Simulation summary

LDA run on scandium gallium nitride ScGaN2 in P3m1, -3% uniaxial strain parallel to [1-100] finished: calculated smallest direct gap = 2.489 eV
HSE run on Sn2Pb2S2TeSe in Pm, -1.2% uniaxial strain parallel to [100] finished: calculated smallest direct gap = 1.212 eV
GGA-PBEsol run on Pb3CdSnS5 in R3m, +0.5% uniaxial strain along [0001] finished: calculated smallest direct gap = 0.229 eV
DD-RSH-CAM run on cadmium zinc selenide Cd2ZnSe3 in Cmc21, lattice fixed to that of Cd2ZnS3 finished: calculated smallest direct gap = 2.770 eV [measured: unstrained Cd2ZnSe3 (alloy, P63mc): band gap 1.99 eV (295 K, photoluminescence)]
HLE17 run on LaIBr2 in Cmc21, [100] axis strained by +2%, remaining dimensions unchanged (remark: doubtful) finished: calculated smallest direct gap = 1.204 eV
GW (G0W0@r2SCAN) run on vacancy-ordered double perovskite Cs2SnBr6 finished: calculated smallest direct gap = 3.741 eV
HSE run on In6GaP4As3 in R3m finished: calculated smallest direct gap = 0.802 eV
TASK run on sodium gold fluoride NaAuF2 in P63/mmc finished: calculated smallest direct gap = 1.346 eV
HSE06+D3(BJ) run on hafnium tin sulfide HfSnS4 in P3m1, +0.75% isotropic strain within the (0001) plane finished: calculated smallest direct gap = 2.694 eV
evGW0@r2SCAN run on B3As2Sb in P3m1 finished: calculated smallest direct gap = 2.428 eV
GW (G0W0@r2SCAN) run on magnesium gallium selenide MgGa2Se4 in P-42m finished: calculated smallest direct gap = 2.731 eV [measured: MgGa2Se4 (defect chalcopyrite-like, tetragonal, I-4): band gap 2.96 eV (powder, 300 K, UV-Vis-NIR diffuse reflectance)]
GAM run on Rb2Li2CaZnSe4 in C222, shear strain of +3.38% between the [010] and [001] directions finished: calculated smallest direct gap = 2.383 eV
TASK run on titanium platinum silicide TiPtSi in F-43m, +2% isotropic strain within the (110) plane finished: calculated smallest direct gap = 2.015 eV
HSE run on barium tin oxide BaSnO3 in R-3c, lattice fixed to that of PbSnO3 finished: calculated smallest direct gap = 3.186 eV [measured: unstrained BaSnO3 (cubic perovskite, Pm-3m): smallest direct gap 3.57 eV (single crystal, 300 K, STEM-EELS)]
DD-r2SCANH run on MgGa2GeO6 in R3 finished: calculated smallest direct gap = 6.501 eV
vdW-DF-C09 run on potassium rubidium silver selenide KRb3Ag4Se4 in I4mm finished: calculated smallest direct gap = 0.474 eV
HSE run on Cu2ZnSiS4 in Pmn21, +0.75% uniaxial strain along [001] finished: calculated smallest direct gap = 2.702 eV [measured: unstrained Cu2ZnSiS4 (wurtz-stannite, Pmn21): smallest direct gap 3.32 eV (300 K)]
DSH run on zinc tungsten oxide ZnWO4 in I41/a finished: calculated smallest direct gap = 5.090 eV
r2SCANh run on cadmium zinc oxide Cd2Zn3O5 in R3m finished: calculated smallest direct gap = 0.931 eV [measured: Cd0.4Zn0.6O (alloy, wurtzite, P63mc): optical gap 2.95 eV (direct, electrodeposited polycrystalline film, optical transmission)]
r2SCANh run on AgGaSeTe in I212121, on the lattice of AgInSeTe finished: calculated smallest direct gap = 0.976 eV
GW (G0W0@r2SCAN) run on Al4TeSeS2 in R3m, at 1 GPa finished: calculated smallest direct gap = 2.543 eV
GGA-PBEsol run on Cs2PtCl2Br2 in Pmm2, -3% isotropic strain within the (001) plane finished: calculated smallest direct gap = 1.835 eV
HSE run on NaAg3ZrSe4 in P-43m, +2% biaxial strain in the (111) plane, other dimensions held finished: calculated smallest direct gap = 2.670 eV
HSE run on ZnSnAs2 in P-4m2, on the lattice of ZnSnP2 finished: calculated smallest direct gap = 1.034 eV [measured: unstrained ZnSnAs2 (I-42d): band gap 0.7 eV]
GW (G0W0@r2SCAN) run on Pb2ClF5 in I4mm finished: calculated smallest direct gap = 4.606 eV
GW (G0W0@r2SCAN) run on strontium gallium hydride SrGaH5 in P21 finished: calculated smallest direct gap = 5.273 eV
DD-r2SCANH run on K4InI3Br2 in C2/m finished: calculated smallest direct gap = 4.629 eV
HSE run on strontium selenide SrSe2 in C2/c finished: calculated smallest direct gap = 1.536 eV
GW (G0W0@r2SCAN) run on KSeO2F in P21/m, +1.6% uniaxial strain along [100], other dimensions held finished: calculated smallest direct gap = 7.189 eV
r²SCAN run on InPS3 in Immm finished: calculated smallest direct gap = 2.011 eV
HSE run on lanthanum molybdenum nitride LaMoN3 in Ama2 finished: calculated smallest direct gap = 1.951 eV
r2SCAN-L run on silver aluminum sulfide AgAlS2 in P3m1 finished: calculated smallest direct gap = 2.139 eV [measured: AgAlS2 (I-42d): band gap 3.19 eV (single crystal, 300 K, thermoreflectance)]